Simulation summary

According to GGA-PBEsol, O8SiSn6 [F-43m, No. 216] (applied [110]–[001] shear of +2.25%) has a lowest optical phonon at the zone centre (negative if imaginary) of -62.41 cm⁻¹ and a mean electronic relative permittivity of 5.722.
At the SevenNet-0+D3(BJ) (machine-learned potential) level, GeMg2S4 [Fd-3m, No. 227] shows a shear modulus (Hill average) of 29.88 GPa, a Young's modulus (Hill average) of 79.55 GPa, an elastic constant C11 of 109.2 GPa, an elastic constant C12 of 63.14 GPa, an elastic constant C44 of 35.57 GPa and a Poisson's ratio (Hill average) of 0.331.
According to rVV10, NaTaOCl4 [C2] has a shortest distance from O to its first shell of neighbours of 1.898 Å and a longest distance from O to its first shell of neighbours of 1.982 Å.
At the GGA-PBEsol level, AsIn4P2Sb [P-4m2, No. 115] shows an elastic constant C44 of 33.88 GPa, a Poisson's ratio (Hill average) of 0.301, a Vickers hardness (empirical estimate) of 3.916 GPa, a longitudinal speed of sound in a polycrystal of 4.155 km/s, a transverse speed of sound in a polycrystal of 2.217 km/s and an elastic Debye temperature of 242.1 K.
According to DD-r2SCANH, FrBa2F5 [I4/mmm] (on the lattice of FrPb2F5) has a calculated smallest direct gap of 10.43 eV.
At the HSE12s level, CuGaMgRh [F-43m, No. 216] shows a bulk modulus of 128 GPa.
At the r2SCAN+SOC level, matlockite (PbFCl) [P4/nmm] shows a formation energy of -1.9 eV/atom. Measurements on PbFCl (P4/nmm) find a formation enthalpy of -534.7 kJ/mol (298 K).
According to HISS, TaTiZn2 [P4/mmm, No. 123] has a net magnetic moment of 0.3 μB/atom.
At the HSE06 hybrid DFT level, BaMgB2O5 [C2] (remark: without LO-TO splitting) shows a highest zone-center phonon frequency of 1396 cm-1.
At the r2SCAN meta-GGA level, Ge4SSe2Te [R3m, No. 160] shows a hole mass (harmonic mean over directions) of 0.433 m_e.
According to PBEsol+U, Cu2Se4SnZn [I-42m, No. 121] (uniaxial strain ∥ [110]: -2.4%) has a volume of 22 Å³/atom. Measurements on unstrained Cu2Se4SnZn (I-42m) find a volume of 22.93 Å³/atom (diffraction).
According to r2SCAN meta-GGA, MgSe3TeZn3 [P3m1, No. 156] ((11-20) biaxial strain, ε = -1%) has a lowest optical phonon at the zone centre (negative if imaginary) of 39.11 cm⁻¹.